First-principles data

With r2SCANh, we obtain for Gd₄GaSbS₉ in Aea2 (remark: in its own antiferromagnetic order) a net magnetic moment μ of 0.00 μB per atom.

Experimentally, NdFeO3 (Pnma) has a formation enthalpy of -1362 kJ/mol (298.15 K). With r2SCAN0, we obtain for NdFeO3 in Pnma a ΔE_f of -2.99 eV atom⁻¹.

Experimentally, ZnGeAs2 (I-42d) has a band gap of 1.15 eV. With G0W0 from r2SCAN, we obtain for chalcopyrite zinc germanium arsenide (using the r²SCAN-relaxed structure) a theoretical band gap of 1.02 eV.

In the lab, PdSe2 (Pbca) shows a = 5.741, b = 5.866, c = 7.691 Å (powder, on the paper's own axes). With r2SCAN-L, we obtain for orthorhombic palladium diselenide a lattice parameter a of 5.782 Å, a b-axis length of 5.932 Å and a c-axis length of 8.168 Å.

Experiment gives Nb3Pb (Pm-3n) a formation enthalpy of -41.6 kJ/mol (high-temperature direct synthesis calorimetry). With PBE+D3, we obtain for A15 Nb₃Pb in Pm3̄n a ΔE_f of 0.09 eV atom⁻¹.

With r2SCAN0, we obtain for Cr2GaC in P63/mmc an atomic volume of 12.6 Å³ per atom.

In the lab, SnO2 (P42/mnm) shows a highest zone-centre phonon of 776 cm⁻¹ (rutile, B2g Raman). With PET-OMat, harmonic, on a structure that the potential relaxed and DFT didn't, we obtain for rutile tin dioxide (remark: without LO-TO splitting) a highest optical phonon frequency at Γ of 704 cm⁻¹.

With RPBE, we obtain for chromium germanium carbide MAX phase an atomic volume of 11.6 Å³ per atom.

When UAs2 (P4/nmm) is measured, the ordered moment is 1.61 μB (for U, neutron diffraction). Calculations on uranium diarsenide in P4/nmm with revPBE yield a local spin moment on U of 1.54 μB.

As measured, KO2 (I4/mmm) has a formation enthalpy of -0.97715 eV/atom (tetragonal CaC2 type, 298 K). Calculations on tetragonal potassium superoxide in I4/mmm with BEEF-vdW yield a ΔE_f of -0.94 eV atom⁻¹.

Measurements on Ta2NiS5 (Cmcm) find a band gap of 0.3 eV (single crystal, 15 K, electronic Raman scattering). Calculations on tantalum nickel sulfide in Cmcm with HSE06, corrected for spin-orbit coupling yield a theoretical E_g (direct) of 0.56 eV.

Measurements on Sr2CaWO6 (P21/c) find a band gap of 3.51 eV (double perovskite, powder, optical gap quoted from earlier work). With TASK, we obtain for monoclinic Sr₂CaWO₆ (using the r²SCAN-relaxed structure) a theoretical E_g (direct) of 4.16 eV.

Experiment gives TiSe2 (P-3m1) a C11 of 120 GPa, a C12 of 42 GPa, a C33 of 39 GPa, a C44 of 14.3 GPa (trigonal, single crystal, inelastic neutron scattering) and a C66 of 39 GPa (trigonal, single crystal, inelastic neutron scattering). Calculations on 1T-TiSe2 in P-3m1 with BLYP (remark: it relaxed far from the starting structure; from a calculation that gave no moduli) yield an elastic stiffness coefficient c11 of 52.3 GPa, an elastic stiffness coefficient c12 of 11.5 GPa, an elastic stiffness coefficient c13 of 0.0 GPa, an elastic stiffness coefficient c33 of 0.0 GPa, an elastic stiffness coefficient c44 of 0.0 GPa and an elastic stiffness coefficient c66 of 20.4 GPa.

As measured, NiS (R3m) has a formation enthalpy of -82 kJ/mol (millerite, 298.15 K). With HSEsol, we obtain for millerite (nickel(II) sulfide) in R3m a ΔE_f of -0.60 eV atom⁻¹.

Calculations on bismuth germanate in I4̄3d with revPBE+D3 yield a bulk elastic modulus of 56 GPa.

With r2SCAN, we obtain for δ-erbium(III) sulfide a lattice parameter a of 10.069 Å, a b-axis length of 3.972 Å, a c-axis length of 17.498 Å and a unit-cell angle β of 98.62 deg.

Experimentally, DyAs (Fm-3m) has a volume of 24.14 Å³/atom (diffraction). Calculations on rocksalt dysprosium arsenide with rev-vdW-DF2 yield an atomic volume of 24.1 Å³ per atom.

Calculations on zirconium trisulfide in P2₁/m with HSEsol (remark: the highest of several in any direction) yield a wavenumber of the LO mode at the zone centre of 558 cm⁻¹.

Calculations on Bi2Fe4O9 in Pbam with HSEsol (remark: in its own antiferromagnetic order) yield a net magnetic moment μ of 0.00 μB per atom.

Experimentally, PtSi (Pnma) has a formation enthalpy of -120 kJ/mol, or -0.62 eV/atom (298.15 K). With r2SCAN, we obtain for orthorhombic PtSi in Pnma a ΔE_f of -0.69 eV atom⁻¹.

Calculations on ytterbium hexaboride in Pm3̄m with r2SCAN yield a net magnetic moment μ of 0.00 μB per atom.

When Nb2CAs (P63/mmc) is measured, the bulk modulus is 224 GPa (295 K, synchrotron X-ray diffraction in a diamond anvil cell to 41 GPa). Calculations on Nb₂CAs MAX phase in P6₃/mmc with B3LYP yield a bulk elastic modulus of 206 GPa.

Experiment gives SrHfO3 (Pnma) a band gap of 6.1 eV (film, spectroscopic ellipsometry). Calculations on orthorhombic perovskite strontium hafnate in Pnma (using the r²SCAN-relaxed structure) with G0W0 from PBE yield a theoretical E_g (direct) of 6.28 eV.

Experiment gives FeBr2 (P-3m1) a formation enthalpy of -249.78 kJ/mol. With RPBE, we obtain for FeBr2 in P-3m1 (remark: it relaxed far from the starting structure) a ΔE_f of -0.45 eV atom⁻¹.